Relaxed structures from a DFT study of Ca on Nb's site in LiNbO3 (R3c)

They can include metastable forms and reference structures, such as a clean host or a free molecule. Learned potentials proposed many of the starting structures, and made any amorphous part.

A periodic cell (CaLi38Nb37O114, charge +3), relaxed in r2SCAN:
190
Lattice="7.7065 10.3818 4.6279 12.8441 -1.4831 -4.6279 -5.1376 11.8649 -4.6279" pbc="T T T"
Li 7.707 10.286 -9.15
O 8.419 8.858 -7.727
O 6.072 10.456 -7.74
O 8.841 11.643 -7.454
Li 10.226 8.734 -7.086
Li 7.699 13.331 -6.808
O 9.809 11.05 -6.539
Nb 10.275 5.957 -6.242
Nb 2.637 10.369 -6.223
Nb 10.292 14.845 -6.216
Ca 7.534 10.156 -6.101
O 4.912 7.652 -5.51
O 6.187 8.407 -5.465
O 12.154 3.043 -5.363
O 6.862 5.707 -5.392
O 9.558 7.589 -5.434
O -0.92 10.242 -5.359
O 1.934 11.942 -5.374
O 12.16 11.932 -5.382
O 11.974 14.67 -5.354
O 9.301 4.577 -5.338
O 11.917 5.797 -5.327
O 1.6 9.054 -5.31
O 11.727 9.083 -5.349
O 4.266 10.234 -5.267
O 6.955 12.108 -5.285
O 4.133 13.493 -5.317
O 9.297 13.54 -5.31
O 6.814 14.746 -5.311
O 9.629 16.41 -5.346
O 11.863 17.943 -5.332
Li 0.141 11.79 -4.767
Li 12.888 16.351 -4.755
Li 10.291 2.953 -4.58
Li 7.69 7.292 -4.575
Li 12.896 7.402 -4.616
Li 5.125 11.927 -4.602
Li 10.336 12.054 -4.557
Li 7.746 16.309 -4.595
Li 2.398 7.414 -4.497
Nb -0.054 8.825 -4.007
Nb 12.851 13.236 -4.001
Nb 7.616 13.263 -3.955
Nb 15.462 17.752 -3.963
Nb 10.295 -0.006 -3.887
Nb 7.77 4.429 -3.947
Nb 12.823 4.443 -3.884
Nb 10.347 8.759 -3.863
Nb 2.556 13.326 -3.918
Nb 10.278 17.786 -3.891
Nb 5.074 8.975 -3.755
O 8.514 8.796 -3.275
O 13.729 17.51 -3.183
O 5.809 1.554 -3.067
O 3.564 3.109 -3.054
O 6.038 4.31 -3.052
O 3.239 6.047 -3.063
O 8.371 6.023 -3.079
O -1.71 8.673 -3.077
O 3.354 8.734 -3.058
O 13.704 8.69 -3.068
O 10.892 10.424 -3.131
O 0.498 10.498 -3.064
O 8.726 11.979 -3.069
O 0.817 13.133 -3.072
O 11.199 13.173 -3.063
O 13.624 14.81 -3.072
O -1.871 14.916 -3.078
O 3.245 14.875 -3.063
O 0.984 16.417 -3.066
O 16.421 16.374 -3.054
O 3.455 17.601 -3.079
O 8.601 -0.181 -3.031
O 10.975 1.555 -3.011
O 8.689 3.08 -3.027
O 13.831 3.095 -3.025
O 11.141 4.273 -3.044
O 13.522 5.989 -3.019
O 11.224 7.442 -2.962
O 0.958 7.559 -3.03
O 6.049 7.566 -2.957
O 16.072 10.426 -3.04
O 5.888 10.484 -3.031
O 3.532 11.981 -3.013
O 13.842 11.959 -3.044
O 16.311 13.157 -3.028
O 8.359 14.946 -3.031
O 6.098 16.471 -2.999
O 11.268 16.461 -2.955
O 8.608 17.655 -3.032
O 10.963 19.354 -3.025
O 5.991 13.211 -2.948
O -1.968 12.048 -2.803
Li 12.851 19.185 -2.63
Li -0.007 14.823 -2.354
Li 7.714 1.445 -2.303
Li 0.006 5.939 -2.281
Li 15.435 5.912 -2.282
Li 5.103 5.971 -2.318
Li 2.517 10.378 -2.293
Li 7.75 10.396 -2.275
Li 12.826 10.355 -2.299
Li 10.242 14.82 -2.333
Li 15.501 14.784 -2.304
Li 5.119 14.861 -2.323
Li 7.686 19.273 -2.333
Li 10.238 5.87 -2.235
Nb 12.986 16.107 -1.793
Nb 5.233 3.075 -1.713
Nb 7.732 16.229 -1.662
Nb 2.557 16.293 -1.651
Nb 10.3 2.963 -1.571
Nb 2.542 7.414 -1.579
Nb 7.696 7.422 -1.62
Nb 12.907 7.397 -1.555
Nb 18.001 7.425 -1.592
Nb 0.051 11.829 -1.626
Nb 15.432 11.84 -1.581
Nb 5.123 11.912 -1.558
Nb 10.272 11.866 -1.624
Nb 5.119 20.795 -1.623
O 9.596 4.54 -0.755
O 9.378 7.276 -0.771
O 7.046 8.99 -0.759
O 17.319 8.986 -0.756
O 11.951 11.664 -0.769
O 1.594 14.919 -0.754
O 1.895 17.834 -0.814
O 7.045 17.886 -0.761
O 4.155 19.386 -0.782
O 1.881 0.099 -0.7
O 4.24 1.556 -0.731
O 6.808 2.801 -0.733
O 1.665 2.9 -0.736
O 4.447 4.505 -0.75
O 1.533 6.071 -0.724
O 6.727 6.075 -0.732
O 11.884 6.058 -0.689
O 4.222 7.24 -0.729
O 14.562 7.269 -0.693
O 1.863 8.985 -0.747
O 12.174 8.957 -0.743
O 4.123 10.502 -0.727
O 9.283 10.518 -0.732
O 14.436 10.485 -0.71
O 19.64 10.514 -0.661
O 1.649 11.687 -0.713
O 6.803 11.71 -0.707
O 17.114 11.685 -0.742
O 4.42 13.407 -0.671
O 9.626 13.421 -0.739
O 14.737 13.391 -0.714
O 6.714 14.962 -0.682
O 11.883 15.02 -0.719
O 4.253 16.125 -0.731
O 9.387 16.157 -0.711
O 1.688 20.574 -0.747
Li 5.153 17.805 -0.066
Li 7.742 4.464 0.004
Li 2.569 4.595 0.039
Li 5.148 8.902 0.015
Li 10.285 8.909 0.009
Li 15.461 8.912 0.033
Li 7.729 13.349 -0.033
Li 12.836 13.312 -0.037
Li 2.583 13.335 0.061
Nb 2.678 1.738 0.319
Nb 5.144 5.942 0.71
Nb 10.282 5.947 0.706
Nb 2.579 10.342 0.733
Nb 7.685 10.389 0.706
Nb 12.863 10.357 0.706
Nb 5.099 14.905 0.685
Nb 10.265 14.865 0.703
O 3.463 5.765 1.568
O 5.822 7.478 1.573
O 10.939 7.509 1.571
O 3.55 8.994 1.596
O 8.684 9.042 1.588
O 13.829 9.032 1.627
O 6.01 10.208 1.567
O 11.16 10.21 1.562
O 8.378 11.949 1.575
O 6.098 13.463 1.598
O 8.606 14.667 1.585
O 5.827 16.371 1.634
Li 10.266 11.873 1.946
Li 7.715 7.4 2.294
Li 5.067 11.824 2.314
Nb 7.547 13.369 2.931

A periodic cell (CaLi16Nb15O48, charge +2, net moment 1 μB), relaxed in HSE06 with forces of up to 0.32 eV/Å left:
80
Lattice="-5.1376 -8.8986 0 -10.2753 0 0 -5.1376 -2.9662 -9.2559" pbc="T T T"
Li -12.779 -7.408 -9.252
Li -15.431 -11.842 -9.237
Nb -18.059 -10.471 -8.598
Nb -15.331 -5.974 -8.61
Nb -10.284 -5.891 -8.555
Nb -12.928 -10.362 -8.54
O -7.013 -2.946 -7.869
O -9.372 -10.422 -7.755
O -6.715 -6.204 -7.752
O -14.564 -4.538 -7.836
O -17.272 -8.878 -7.666
O -14.361 -7.308 -7.69
O -11.899 -6.213 -7.666
O -14.578 -10.577 -7.641
O -12.172 -8.95 -7.561
O -9.21 -7.129 -7.606
O -9.736 -4.372 -7.628
O -11.937 -2.797 -7.626
Li -7.838 -4.574 -7.261
Li -10.257 -8.729 -7.183
Li -12.748 -4.553 -7.05
Li -15.33 -8.931 -6.947
Ca -5.332 -3.113 -6.61
Nb -7.562 -7.585 -6.441
Nb -12.876 -7.417 -6.232
Nb -10.308 -2.91 -6.196
O -7.852 -5.628 -5.518
O -8.742 -8.65 -5.387
O -16.33 -7.64 -5.356
O -13.479 -5.878 -5.365
O -6.628 -4.84 -5.436
O -16.112 -10.31 -5.319
O -13.863 -8.729 -5.339
O -11.202 -7.68 -5.343
O -11.415 -4.222 -5.326
O -8.731 -3.122 -5.265
O -3.663 -3.019 -5.069
Li -15.401 -6.021 -4.559
Li -10.49 -5.837 -4.552
Li -7.659 -10.213 -4.534
O -4.8 -2.691 -4.502
Li -7.954 -1.442 -4.486
Nb -15.423 -8.859 -3.909
Nb -10.178 -8.673 -3.869
Nb -12.798 -4.499 -3.822
Nb -7.773 -4.404 -3.77
O -11.836 -9.133 -3.126
O -4.218 -4.731 -3.052
O -9.468 -4.646 -3.089
O -7.03 -2.846 -3.082
O -6.757 -9.1 -3.016
O -14.822 -7.344 -3.02
O -9.537 -7.216 -3.039
O -11.841 -5.857 -3.023
O -12.264 -2.955 -2.961
O -9.257 -1.268 -3.039
O -4.063 -1.112 -3.016
O -6.798 -5.693 -2.901
Li -5.069 -2.949 -2.438
Li -12.869 -7.428 -2.333
Li -10.329 -2.905 -2.33
Li -7.631 -7.382 -2.221
Nb -5.124 -5.906 -1.558
Nb -7.677 -1.486 -1.634
Nb -2.577 -1.409 -1.565
Nb -10.289 -5.92 -1.534
O -13.477 -8.813 -0.787
O -8.414 -8.772 -0.796
O -10.944 -4.377 -0.78
O -8.665 -2.843 -0.843
O -11.258 -7.257 -0.719
O -6.154 -7.215 -0.716
O -13.745 -6.087 -0.731
O -8.647 -6.077 -0.683
O -5.745 -4.376 -0.686
O -3.593 -2.725 -0.697
O -11.197 -1.669 -0.749
O -6.09 -1.657 -0.694
Li -15.465 -8.875 -0.287
Li -12.835 -4.358 -0.14

A periodic cell (CaLi16Nb15O48, net moment 1 μB), relaxed in HSE06 with forces of up to 0.20 eV/Å left:
80
Lattice="-5.1376 -8.8986 0 -10.2753 0 0 -5.1376 -2.9662 -9.2559" pbc="T T T"
Li -17.961 -7.415 -9.247
Li -12.808 -7.392 -9.232
Nb -17.618 -10.331 -8.764
Nb -15.438 -5.973 -8.564
Nb -12.855 -10.358 -8.509
Nb -10.247 -5.962 -8.525
O -14.761 -4.477 -7.807
O -6.838 -2.871 -7.804
O -11.684 -2.832 -7.778
O -17.296 -8.877 -7.677
O -14.423 -7.264 -7.654
O -6.821 -6.18 -7.684
O -11.925 -6.148 -7.698
O -14.476 -10.559 -7.627
O -12.207 -8.835 -7.599
O -9.297 -7.305 -7.648
O -9.619 -4.455 -7.638
O -8.904 -10.73 -7.197
Li -12.826 -4.448 -7.207
Li -7.738 -4.517 -6.968
Li -15.391 -8.87 -6.896
Li -10.394 -8.769 -6.733
Nb -7.735 -7.392 -6.201
Nb -12.865 -7.343 -6.233
Nb -10.271 -2.959 -6.223
Ca -5.392 -3.047 -6.181
O -13.539 -2.349 -6.11
O -13.529 -5.723 -5.409
O -15.989 -10.318 -5.333
O -11.061 -10.034 -5.267
O -8.728 -8.687 -5.313
O -13.857 -8.632 -5.309
O -16.372 -7.644 -5.317
O -11.277 -7.459 -5.305
O -8.462 -5.95 -5.326
O -11.381 -4.21 -5.349
O -8.647 -3.191 -5.349
O -6.316 -4.661 -5.22
Li -12.885 -10.331 -4.61
Li -7.603 -10.188 -4.557
Li -15.393 -6.003 -4.618
Li -10.23 -5.951 -4.629
Nb -10.367 -8.967 -3.917
Nb -15.406 -8.887 -3.908
Nb -12.798 -4.586 -3.852
Nb -7.593 -4.489 -3.93
O -9.432 -4.652 -3.085
O -4.225 -4.641 -3.082
O -12.292 -2.923 -3.149
O -6.78 -9.121 -3.046
O -14.779 -7.344 -3.028
O -9.665 -7.318 -3.05
O -7.06 -2.931 -3.038
O -9.271 -1.284 -3.013
O -4.164 -1.346 -3.041
O -11.949 -9.073 -2.904
O -11.912 -5.848 -2.948
O -6.771 -5.808 -2.853
Li -12.897 -7.467 -2.367
Li -7.763 -7.494 -2.363
Li -10.302 -2.939 -2.355
Li -5.148 -2.998 -2.282
Nb -10.079 -5.852 -1.727
Nb -5.162 -5.978 -1.565
Nb -7.709 -1.494 -1.565
Nb -2.617 -1.495 -1.622
O -8.348 -8.852 -0.778
O -11.121 -7.306 -0.754
O -10.927 -4.479 -0.754
O -8.715 -2.846 -0.764
O -11.239 -1.779 -0.803
O -13.752 -6.225 -0.667
O -8.555 -6.12 -0.719
O -5.735 -4.435 -0.702
O -3.587 -2.817 -0.715
O -6.071 -1.744 -0.705
O -13.479 -8.888 -0.611
O -6.058 -7.278 -0.625
Li -10.348 -0.166 -0.031
Li -5.063 -0.098 -0.02

A periodic cell (CaLi16Nb15O48, charge -1, net moment 2 μB), relaxed in HSE06 with forces of up to 0.11 eV/Å left:
80
Lattice="-5.1376 -8.8986 0 -10.2753 0 0 -5.1376 -2.9662 -9.2559" pbc="T T T"
Li -12.836 -7.437 -9.232
Li -15.426 -3.01 -9.224
Nb -18 -10.362 -8.555
Nb -15.373 -5.98 -8.588
Nb -12.862 -10.374 -8.536
Nb -10.269 -5.938 -8.529
O -9.341 -10.445 -7.779
O -14.656 -4.508 -7.819
O -6.863 -2.877 -7.793
O -14.53 -10.584 -7.654
O -17.308 -8.828 -7.663
O -14.395 -7.292 -7.674
O -11.923 -6.165 -7.677
O -6.767 -6.166 -7.726
O -11.868 -2.78 -7.672
O -12.209 -8.877 -7.631
O -9.275 -7.222 -7.633
O -9.678 -4.405 -7.639
Li -15.37 -8.887 -6.967
Li -12.826 -4.462 -7.003
Li -7.729 -4.498 -7.01
Li -10.309 -8.916 -6.898
Nb -7.635 -7.449 -6.284
Ca -5.17 -2.996 -6.325
Nb -12.84 -7.381 -6.211
Nb -10.272 -2.917 -6.236
O -13.522 -5.872 -5.36
O -8.233 -5.822 -5.396
O -11.368 -4.222 -5.362
O -16.043 -10.304 -5.341
O -10.986 -10.094 -5.271
O -13.837 -8.713 -5.323
O -8.67 -8.647 -5.338
O -16.316 -7.632 -5.343
O -11.221 -7.51 -5.325
O -6.354 -4.64 -5.324
O -13.429 -3.087 -5.295
O -8.689 -3.149 -5.323
Li -12.827 -10.342 -4.64
Li -7.636 -10.273 -4.57
Li -15.391 -6.009 -4.604
Li -10.279 -5.986 -4.538
Nb -10.332 -8.979 -3.954
Nb -15.387 -8.902 -3.913
Nb -12.822 -4.456 -3.847
Nb -7.729 -4.463 -3.838
O -6.764 -9.137 -3.05
O -9.641 -7.317 -3.065
O -9.419 -4.663 -3.087
O -4.265 -4.614 -3.111
O -7.024 -2.917 -3.078
O -4.109 -1.335 -3.058
O -14.803 -7.348 -3.041
O -11.866 -5.817 -3.033
O -9.26 -1.304 -3.032
O -11.918 -9.076 -2.949
O -6.782 -5.769 -2.911
O -12.186 -2.989 -2.915
Li -12.84 -7.413 -2.297
Li -7.773 -7.447 -2.348
Li -10.283 -3.017 -2.269
Li -5.122 -2.957 -2.28
Nb -10.25 -6.01 -1.638
Nb -5.152 -5.939 -1.583
Nb -7.704 -1.472 -1.596
Nb -2.574 -1.467 -1.586
O -8.385 -8.839 -0.773
O -13.746 -6.108 -0.783
O -10.878 -4.436 -0.778
O -8.69 -2.848 -0.805
O -13.493 -8.867 -0.718
O -11.279 -7.265 -0.733
O -6.118 -7.24 -0.697
O -8.63 -6.153 -0.721
O -5.755 -4.405 -0.708
O -3.59 -2.777 -0.702
O -11.215 -1.687 -0.737
O -6.08 -1.704 -0.707
Li -12.774 -4.416 -0.061
Li -10.314 -8.892 -0.002

A periodic cell (CaLi16Nb15O48, charge -2, net moment 1 μB), relaxed in HSE06 with forces of up to 0.16 eV/Å left:
80
Lattice="-5.1376 -8.8986 0 -10.2753 0 0 -5.1376 -2.9662 -9.2559" pbc="T T T"
Li -17.962 -7.416 -9.253
Li -10.273 -11.829 -9.185
Nb -17.952 -10.358 -8.572
Nb -12.891 -10.395 -8.585
Nb -15.412 -5.932 -8.545
Nb -10.277 -5.927 -8.52
O -9.316 -10.454 -7.813
O -14.661 -4.5 -7.761
O -6.832 -2.841 -7.806
O -14.521 -10.583 -7.684
O -17.315 -8.84 -7.671
O -12.237 -8.846 -7.726
O -14.425 -7.294 -7.657
O -9.28 -7.261 -7.661
O -6.773 -6.155 -7.655
O -9.611 -4.421 -7.662
O -11.825 -2.795 -7.673
O -11.897 -6.145 -7.633
Li -15.448 -8.931 -6.97
Li -10.305 -8.911 -7.017
Li -7.639 -4.454 -6.923
Li -12.844 -4.391 -6.915
Nb -12.913 -7.449 -6.28
Ca -5.132 -2.939 -6.281
Nb -7.742 -7.431 -6.208
Nb -10.268 -2.988 -6.224
O -11.153 -9.951 -5.362
O -13.885 -8.743 -5.353
O -11.224 -7.743 -5.374
O -16.047 -10.356 -5.334
O -8.688 -8.783 -5.339
O -16.366 -7.639 -5.322
O -13.463 -5.962 -5.345
O -8.432 -5.972 -5.331
O -6.311 -4.506 -5.283
O -11.168 -4.336 -5.35
O -13.478 -3.234 -5.276
O -8.634 -3.141 -5.346
Li -12.814 -1.511 -4.66
Li -12.929 -10.354 -4.606
Li -5.157 -5.943 -4.635
Li -10.252 -5.889 -4.532
Nb -7.598 -4.449 -3.957
Nb -15.437 -8.895 -3.915
Nb -12.868 -4.365 -3.949
Nb -10.269 -8.897 -3.849
O -9.594 -7.365 -3.07
O -11.789 -5.786 -3.09
O -9.348 -4.679 -3.059
O -7.033 -2.885 -3.052
O -4.17 -1.391 -3.068
O -6.791 -9.127 -3.037
O -14.781 -7.385 -3.044
O -4.216 -4.664 -3.044
O -9.27 -1.301 -3.033
O -11.888 -9.064 -2.929
O -6.718 -5.773 -2.945
O -12.16 -2.939 -2.937
Li -10.219 -3.012 -2.354
Li -12.798 -7.352 -2.331
Li -7.734 -7.382 -2.292
Li -5.14 -2.996 -2.281
Nb -10.296 -5.872 -1.688
Nb -5.134 -5.938 -1.601
Nb -7.709 -1.485 -1.587
Nb -2.553 -1.5 -1.591
O -8.397 -8.862 -0.795
O -11.28 -7.224 -0.775
O -8.654 -6.161 -0.781
O -13.741 -6.114 -0.775
O -8.701 -2.842 -0.766
O -13.488 -8.884 -0.714
O -6.121 -7.25 -0.734
O -10.92 -4.387 -0.744
O -5.756 -4.407 -0.711
O -3.57 -2.797 -0.709
O -11.219 -1.67 -0.684
O -6.077 -1.711 -0.689
Li -7.71 -4.513 -0.087
Li -10.31 -8.859 -0.023

A periodic cell (CaLi16Nb15O48, charge -2, net moment 1 μB), relaxed in HSE06 with forces of up to 0.19 eV/Å left:
80
Lattice="-5.1376 -8.8986 0 -10.2753 0 0 -5.1376 -2.9662 -9.2559" pbc="T T T"
Li -10.266 -11.838 -9.189
Nb -17.944 -10.354 -8.573
Nb -12.881 -10.391 -8.567
Nb -15.402 -5.95 -8.54
Nb -10.274 -5.921 -8.528
O -9.311 -10.459 -7.816
O -14.65 -4.501 -7.779
O -6.833 -2.852 -7.806
O -14.514 -10.583 -7.674
O -12.209 -8.861 -7.68
O -17.312 -8.841 -7.666
O -14.412 -7.291 -7.659
O -9.274 -7.254 -7.67
O -9.613 -4.421 -7.659
O -11.821 -2.796 -7.674
O -11.901 -6.151 -7.642
O -6.772 -6.156 -7.648
Li -15.427 -8.921 -6.964
Li -10.258 -8.907 -7.046
Li -7.647 -4.456 -6.923
Li -12.838 -4.404 -6.919
Ca -5.119 -2.97 -6.3
Nb -12.867 -7.441 -6.244
Nb -7.742 -7.426 -6.214
Nb -10.274 -2.987 -6.22
O -8.717 -8.78 -5.363
O -11.177 -4.34 -5.351
O -16.046 -10.354 -5.331
O -11.181 -10.034 -5.321
O -13.877 -8.734 -5.346
O -11.215 -7.679 -5.338
O -16.37 -7.64 -5.319
O -8.434 -5.974 -5.327
O -13.478 -5.947 -5.343
O -6.311 -4.511 -5.281
O -13.477 -3.226 -5.273
O -8.642 -3.152 -5.341
Li -12.829 -1.5 -4.66
Li -10.282 -5.923 -4.572
Li -5.152 -5.943 -4.635
Li -7.833 -1.479 -4.599
Nb -7.599 -4.448 -3.952
Nb -15.434 -8.889 -3.914
Nb -12.869 -4.363 -3.941
Nb -10.272 -8.872 -3.849
O -11.788 -5.78 -3.079
O -7.033 -2.882 -3.054
O -4.175 -1.372 -3.081
O -6.79 -9.121 -3.036
O -14.782 -7.383 -3.037
O -9.576 -7.368 -3.043
O -9.349 -4.681 -3.048
O -4.221 -4.661 -3.041
O -9.266 -1.298 -3.037
O -11.884 -9.049 -2.928
O -6.723 -5.777 -2.942
O -12.163 -2.933 -2.935
Li -7.719 -7.386 -2.273
Li -12.802 -7.343 -2.318
Li -10.227 -3.005 -2.341
Li -5.138 -2.983 -2.294
Nb -10.287 -5.858 -1.682
Nb -5.136 -5.929 -1.597
Nb -7.709 -1.484 -1.593
Nb -2.547 -1.493 -1.591
O -8.393 -8.852 -0.792
O -11.278 -7.216 -0.771
O -13.744 -6.109 -0.771
O -8.656 -6.146 -0.75
O -8.702 -2.835 -0.768
O -13.482 -8.878 -0.72
O -6.124 -7.245 -0.727
O -10.922 -4.377 -0.74
O -5.762 -4.402 -0.708
O -3.577 -2.789 -0.714
O -11.222 -1.664 -0.688
O -6.077 -1.705 -0.69
Li -10.302 -8.851 -0.028
Li -7.709 -4.493 -0.039
Li -12.822 -4.44 -0.006

A periodic cell (CaLi16Nb15O48, charge +3), relaxed in DD-RSH-CAM with forces of up to 0.32 eV/Å left:
80
Lattice="-5.1376 -8.8986 0 -10.2753 0 0 -5.1376 -2.9662 -9.2559" pbc="T T T"
Nb -18.044 -10.488 -8.608
Nb -15.334 -5.942 -8.588
Nb -10.278 -5.901 -8.553
Nb -12.886 -10.378 -8.539
O -9.361 -10.497 -7.771
O -6.891 -2.898 -7.838
O -14.539 -10.634 -7.663
O -17.303 -8.894 -7.654
O -14.375 -7.308 -7.668
O -9.216 -7.153 -7.652
O -11.893 -6.227 -7.687
O -6.717 -6.223 -7.745
O -14.615 -4.538 -7.749
O -9.724 -4.403 -7.621
O -11.913 -2.791 -7.646
O -12.198 -8.962 -7.542
Li -10.242 -8.779 -7.366
Li -7.787 -4.527 -7.25
Li -12.725 -4.535 -7.062
Li -15.362 -8.991 -6.979
Nb -7.563 -7.57 -6.468
Ca -5.259 -3.09 -6.409
Nb -12.97 -7.375 -6.283
Nb -10.291 -2.92 -6.224
O -7.854 -5.623 -5.52
O -16.029 -10.291 -5.364
O -8.784 -8.612 -5.414
O -13.492 -5.853 -5.389
O -6.643 -4.85 -5.433
O -13.854 -8.678 -5.302
O -16.38 -7.678 -5.344
O -11.225 -7.559 -5.338
O -11.464 -4.161 -5.333
O -8.748 -3.16 -5.261
O -3.565 -2.795 -4.916
Li -17.85 -10.125 -4.716
Li -15.446 -6.041 -4.556
Li -10.517 -5.691 -4.576
Li -8 -1.462 -4.492
O -4.608 -2.295 -4.145
Nb -10.293 -8.526 -4.029
Nb -15.437 -8.883 -3.905
Nb -12.829 -4.456 -3.826
Nb -7.778 -4.438 -3.769
O -4.134 -1.305 -3.284
O -11.802 -9.17 -3.169
O -6.797 -9.185 -3.063
O -9.461 -4.694 -3.078
O -4.249 -4.722 -3.083
O -7.073 -2.882 -3.073
O -14.862 -7.362 -3.023
O -9.575 -7.27 -3.019
O -11.851 -5.798 -3.036
O -9.256 -1.265 -3.039
O -6.801 -5.713 -2.908
O -12.216 -3.015 -2.856
Li -12.875 -7.401 -2.34
Li -10.273 -2.971 -2.349
Li -7.65 -7.434 -2.239
Li -5.176 -3.097 -2.237
Nb -5.133 -5.934 -1.576
Nb -7.678 -1.489 -1.634
Nb -2.486 -1.483 -1.557
Nb -10.292 -5.913 -1.525
O -8.384 -8.854 -0.855
O -13.451 -8.834 -0.788
O -8.681 -2.81 -0.803
O -11.29 -7.24 -0.741
O -6.172 -7.203 -0.708
O -13.774 -6.12 -0.738
O -8.67 -6.123 -0.678
O -10.907 -4.381 -0.746
O -5.73 -4.393 -0.711
O -3.601 -2.728 -0.727
O -11.184 -1.671 -0.671
O -6.088 -1.695 -0.727
Li -12.835 -4.381 -0.171
Li -5.202 -8.844 -0.065
Li -7.641 -4.452 -0.056
Li -10.268 -8.872 -0.041

A periodic cell (CaLi16Nb15O48, charge +2, net moment 1 μB), relaxed in DD-RSH-CAM with forces of up to 0.23 eV/Å left:
80
Lattice="-5.1376 -8.8986 0 -10.2753 0 0 -5.1376 -2.9662 -9.2559" pbc="T T T"
Li -15.434 -11.841 -9.239
Nb -18.05 -10.465 -8.6
Nb -15.328 -5.978 -8.609
Nb -10.28 -5.891 -8.552
Nb -12.932 -10.367 -8.54
O -7.008 -2.929 -7.867
O -9.354 -10.421 -7.764
O -14.579 -4.545 -7.84
O -17.29 -8.875 -7.658
O -14.351 -7.292 -7.689
O -11.881 -6.23 -7.662
O -6.702 -6.212 -7.748
O -14.569 -10.588 -7.638
O -12.186 -8.957 -7.566
O -9.2 -7.115 -7.614
O -9.748 -4.374 -7.629
O -11.932 -2.782 -7.627
Li -7.836 -4.564 -7.252
Li -10.257 -8.721 -7.219
Li -12.75 -4.563 -7.069
Li -15.323 -8.937 -6.951
Ca -5.315 -3.099 -6.626
Nb -7.559 -7.577 -6.443
Nb -12.869 -7.425 -6.231
Nb -10.312 -2.912 -6.196
O -7.844 -5.623 -5.515
O -8.742 -8.61 -5.381
O -16.341 -7.653 -5.355
O -13.449 -5.895 -5.358
O -6.635 -4.835 -5.429
O -16.092 -10.314 -5.318
O -13.869 -8.715 -5.341
O -11.212 -7.708 -5.334
O -11.424 -4.204 -5.322
O -8.75 -3.138 -5.261
O -3.686 -3.056 -5.066
Li -15.407 -6.028 -4.562
Li -7.654 -10.214 -4.529
Li -10.504 -5.828 -4.538
O -4.809 -2.742 -4.501
Li -7.974 -1.443 -4.484
Nb -15.424 -8.856 -3.912
Nb -10.173 -8.666 -3.861
Nb -12.798 -4.499 -3.82
Nb -7.774 -4.405 -3.773
O -11.812 -9.145 -3.113
O -9.452 -4.661 -3.08
O -7.057 -2.849 -3.08
O -6.741 -9.118 -3.014
O -14.848 -7.343 -3.025
O -9.558 -7.218 -3.024
O -11.83 -5.835 -3.02
O -4.204 -4.749 -3.046
O -12.28 -2.962 -2.959
O -9.244 -1.241 -3.04
O -4.048 -1.105 -3.044
O -6.795 -5.671 -2.896
Li -5.072 -2.954 -2.442
Li -12.872 -7.416 -2.331
Li -10.33 -2.902 -2.323
Li -7.627 -7.373 -2.213
Nb -5.126 -5.907 -1.558
Nb -7.677 -1.482 -1.632
Nb -2.582 -1.407 -1.573
Nb -10.285 -5.913 -1.532
O -13.453 -8.813 -0.785
O -8.399 -8.775 -0.798
O -10.926 -4.374 -0.777
O -8.676 -2.818 -0.843
O -11.263 -7.231 -0.712
O -6.161 -7.203 -0.72
O -13.755 -6.106 -0.74
O -8.658 -6.089 -0.679
O -5.725 -4.385 -0.678
O -3.604 -2.706 -0.701
O -11.219 -1.68 -0.75
O -6.104 -1.676 -0.69
Li -15.475 -8.88 -0.303
Li -12.833 -4.348 -0.156
Li -7.638 -4.441 0

A periodic cell (CaLi16Nb15O48, net moment 1 μB), relaxed in DD-RSH-CAM with forces of up to 0.35 eV/Å left:
80
Lattice="-5.1376 -8.8986 0 -10.2753 0 0 -5.1376 -2.9662 -9.2559" pbc="T T T"
Li -17.95 -7.409 -9.236
Li -12.809 -7.386 -9.231
Nb -17.62 -10.327 -8.763
Nb -15.438 -5.983 -8.57
Nb -12.872 -10.352 -8.513
Nb -10.251 -5.964 -8.535
O -14.775 -4.487 -7.829
O -6.863 -2.86 -7.829
O -11.69 -2.81 -7.775
O -17.302 -8.877 -7.686
O -11.92 -6.169 -7.704
O -6.806 -6.184 -7.677
O -14.478 -10.573 -7.629
O -12.227 -8.846 -7.586
O -9.285 -7.271 -7.643
O -14.414 -7.245 -7.65
O -9.652 -4.46 -7.639
Li -12.824 -4.468 -7.257
O -8.913 -10.721 -7.227
Li -7.774 -4.526 -6.981
Li -15.387 -8.862 -6.893
Li -10.421 -8.726 -6.696
Nb -7.729 -7.398 -6.205
Nb -12.867 -7.341 -6.232
Nb -10.279 -2.96 -6.222
Ca -5.406 -3.033 -6.232
O -13.567 -2.292 -6.14
O -13.504 -5.737 -5.393
O -8.669 -3.223 -5.352
O -15.97 -10.319 -5.331
O -8.737 -8.665 -5.314
O -13.864 -8.612 -5.308
O -16.381 -7.659 -5.317
O -11.278 -7.474 -5.322
O -8.421 -5.951 -5.327
O -11.395 -4.18 -5.342
O -11.053 -10.035 -5.24
O -6.294 -4.622 -5.179
Li -12.877 -10.324 -4.597
Li -7.593 -10.168 -4.566
Li -15.396 -5.992 -4.615
Li -10.186 -5.994 -4.635
Nb -10.364 -8.976 -3.908
Nb -15.403 -8.888 -3.91
Nb -7.583 -4.488 -3.922
Nb -12.783 -4.595 -3.84
O -6.766 -9.145 -3.054
O -9.418 -4.675 -3.068
O -4.194 -4.677 -3.067
O -12.313 -2.937 -3.137
O -14.801 -7.36 -3.018
O -9.679 -7.323 -3.039
O -7.079 -2.934 -3.031
O -9.257 -1.264 -3.019
O -4.159 -1.332 -3.04
O -11.935 -9.076 -2.899
O -11.896 -5.841 -2.935
O -6.765 -5.793 -2.849
Li -12.892 -7.473 -2.376
Li -7.759 -7.501 -2.374
Li -5.143 -3.015 -2.275
Li -10.288 -2.935 -2.335
Nb -10.074 -5.857 -1.731
Nb -5.153 -5.989 -1.56
Nb -7.707 -1.493 -1.568
Nb -2.618 -1.496 -1.626
O -8.343 -8.863 -0.792
O -8.723 -2.821 -0.769
O -11.256 -1.784 -0.803
O -11.133 -7.283 -0.736
O -13.759 -6.248 -0.661
O -8.57 -6.133 -0.72
O -10.899 -4.482 -0.748
O -5.71 -4.445 -0.7
O -3.601 -2.792 -0.713
O -6.089 -1.759 -0.699
O -13.454 -8.899 -0.616
O -6.069 -7.264 -0.631
Li -10.364 -0.184 -0.055
Li -5.065 -0.103 -0.013
